Computed values

HOF [P212121], at 3 GPa; HSE06+D3; volume 9 Å³ per atom
PdAg3 [Pm-3m]; WC; volume 16 Å³ per atom
ordered ScSe0.5S0.5 [R-3m]; DFT (LDA); volume 18 Å³ per atom
Na2PtI6 [R-3], +1.5% axial strain in the [11-20] direction; r2SCAN+D3(BJ); volume 35 Å³ per atom
RbSr3ZnPAs2 [Pmm2]; PET-OMAD-S (machine-learned potential); volume 34 Å³ per atom
PtTe2 [P-3m1]; optB86b-vdW; volume 25 Å³ per atom [experiment: volume 24.43 Å³/atom (diffraction)]
HfCo2Ag [P4/mmm]; PET-OMat-S (machine-learned potential); volume 14 Å³ per atom
W2Ti [Cmmm]; EAM (force field); volume 16 Å³ per atom